How well do first-principles methods describe Rb3CoO2 (Pnma)?

### Volume
| source | value | notes |
|---|---|---|
| r²SCAN | 24.29 Å³/atom | calculated |
| expt. | 24.55 Å³/atom | diffraction |